Calculated properties

AgGaSeS [Pmm2], (1+1) SL by B3LYP → calculated electronic band gap 1.41 eV [expt.: AgGaSeS (alloy, I-42d): band gap 2.33 eV (nanostructure, UV-vis absorption edge extrapolation)]
NaPoSeS [I-4m2], (1+1) SL by r2SCAN (remark: doubtful) → density of states within about 0.4 eV of the Fermi energy 0.247 states/eV per atom
Ti2Cr [I4/mmm] by TPSS → ΔE_f 0.06 eV per atom
K2FeRuO6 [R-3m], 2 + 2 superlattice by OFR2 (remark: doubtful: it includes the strain energy of another functional's geometry) → ΔE_f -1.31 eV per atom
AgLaPdPtAl2 [P2/m], 1 + 1 superlattice by SevenNet-l3i5 (machine-learned potential) → ΔE_f -0.81 eV per atom
A15 V3Ir [Pm-3n] by r2SCAN → mean atomic volume 13.5 Å³ per atom [expt.: volume 13.70 Å³/atom (diffraction)]
MgGa2Se4 [P-42m] by PET-OMAD-S (machine-learned potential) → ΔE_f -0.75 eV per atom
RbScSe2 [R3m] by PBEsol → ΔE_f -1.60 eV per atom
HfI2Cl [Ama2] by vdW-DF (remark: doubtful) → density of states within about 0.4 eV of the Fermi energy 0.519 states/eV per atom
IrRhSi2 [P2_1/m], (1+1) SL by r2SCAN → density of states within about 0.4 eV of the Fermi energy 0.320 states/eV per atom
HfNbCSe [P-6m2] by r2SCAN → volumetric mass density 9.866 g/cc, average nearest-neighbor distance 2.381 Å, unit cell dimension a 3.415 Å, unit-cell edge length c 12.08 Å, mean bond length at the Se site for 6-fold coordination 2.748 Å
La2Y2GePTe2 [Cmmm], (3+3) SL by optB88-vdW → density of states within about 0.4 eV of the Fermi energy 0.323 states/eV per atom